[r2SCAN+U fit to orders, Monte Carlo] lithium iron oxide (LiFeO2) in I-42d, transition: Néel: Néel temperature by the fit to orders = 690 K; vs measured: LiFeO2 (γ (Q_I), tetragonal, ordered, I41/amd): Néel temperature 315 K
[r2SCAN+rVV10] silver cadmium indium selenide (AgCd2InSe4) in P-42c: volume = 28.0 Å³ per atom
[r2SCAN+rVV10] Na2SiS3 in Cc: magnetic moment = 0.00 μB per atom
[r2SCAN+U] sodium nickel indium fluoride (NaNiInF6) in P312: volume = 13.4 Å³ per atom
[r2SCAN meta-GGA] lithium manganese arsenide (Li7Mn5As6) in C222: magnetic moment = 0.78 μB per atom
[DFT (PBE)] D019 MoCo3: shear modulus = 137 GPa, Young's modulus = 351 GPa
[r2SCAN meta-GGA] lithium copper oxide (Li3Cu2O4) in C2/m: volume = 9.7 Å³ per atom; vs measured: volume 9.74 Å³/atom (diffraction)
[r2SCAN meta-GGA] sodium gallium titanium oxide (NaGaTi2O6) in Pmm2: formation energy = -2.79 eV per atom